DFT results

LiTm₂PS₂ (P3̄m1, No. 164) | DFT-HSE06 (remark: 4f levels left out) | computed band gap Eg: 1.24 eV
YCuO₃ (P6₃/mmc, No. 194) | DFT-r2SCAN | magnetization M: 0.00 μB/atom
SrAg₂Sn₂Te₄ (R3̄m, No. 166) | DFT-r2SCAN | mean atomic volume: 31.1 Å³ per atom
KBa₂Cu₃P₃ (P6̄m2, No. 187) | r2SCAN+rVV10 | computed band gap Eg: 0.00 eV
Ag₂Cd₅In₄Se₁₂ (I222, No. 23) | r2SCAN+rVV10, averaged at 300 K | avg. mh*: 1.08 m₀
Tl₃SbO₃ (P6₃, No. 173) | DFT-r2SCAN | mean atomic volume: 25.7 Å³ per atom
Cs₂Bi₂Re₂O₁₁ (P3, No. 143) | DFT-r2SCAN | magnetization M: 0.00 μB/atom
RhP3 (Im-3) | PBEsol, Reuss's bound at 300 K | Reuss lower bound on the bulk modulus at T = 300 K from GGA-PBEsol: 162.6 GPa
NaBaCuO₃ (Cmcm, No. 63), gap: HSE06, wavelength: 675, thickness: 500 | r2SCAN+rVV10 with independent particles and HSE06's gap, at 675 nm | birefringence Δn at 675 nm: 3.096
PdGe2 (Pnnm), wavelength: 633, thickness: 10 | DFT-PBEsol | minimum plasma energy over polarizations: 4.70 eV | reflectance at 633 nm: 53 % | quasi-static Q_LSPR (−ε1/ε2) at 633 nm: 0.00 | lightness L*: 80 | redness (a*): -2 | b* (yellowness/blueness): -2
B2 CaCd | phonons alone in PBEsol, at 300 K | electron mean free path λ (300 K): 10.0 nm
Ag₂MgI₄ (I4̄2m, No. 121) | DD-r2SCANH with spin-orbit coupling | energy by which the lowest direct gap exceeds the band gap with the DD-r2SCANH functional: 0.00 eV
SrBiI (I4/mmm, No. 139) | r2SCAN+rVV10 | E_form: -1.37 eV per atom
Li2SiO3 (Cmc21) | r2SCAN+rVV10 | E_form: -2.77 eV per atom [measured: formation enthalpy = -1648.1 kJ/mol (298 K)]
CoNiSnSb (P3m1) | DFT-r2SCAN | magnetization M: 0.00 μB/atom
Ba₂PdPt (Pmma, No. 51) | DFT-r2SCAN | theoretical density: 7.77 g cm⁻³ | signed distance to the hull of all other phases (positive above): -2 meV atom⁻¹ | atomisation energy per atom: 4.21 eV per atom | electronic density of states at the Fermi level N(EF): 0.26 per eV per atom
RbB₆ (Pm3̄m, No. 221) | PBEsol, Reuss's bound at 300 K | Reuss lower bound on the bulk modulus at T = 300 K from GGA-PBEsol: 132 GPa
Hg2SO4 (P2/c) | DFT-r2SCAN | mean atomic volume: 16.9 Å³ per atom [measured: volume = 16.61 Å³/atom (diffraction)]
Lu₂SiCl₂ (R3̄m, No. 166) | r2SCAN+rVV10 | magnetization M: 0.00 μB/atom
TlLaO2 (R-3m) | DFT-r2SCAN | theoretical density: 8.08 g cm⁻³ | signed distance to the hull of all other phases (positive above): 112 meV atom⁻¹ | atomisation energy per atom: 5.36 eV per atom
SrMgSi3 (I4mm) | DFT-PBEsol | mean atomic volume: 20.9 Å³ per atom
GaBO2Te (C2) | DFT-r2SCAN (remark: or more) | effective electron mass mn* in the direction of largest mass: 50 m₀
BaBi₂Sb (P4/mmm, No. 123) | DFT-PBEsol | E_form: -0.53 eV per atom
AuSCl (P2₁/c, No. 14) | r2SCAN+D4 | mean atomic volume: 24.4 Å³ per atom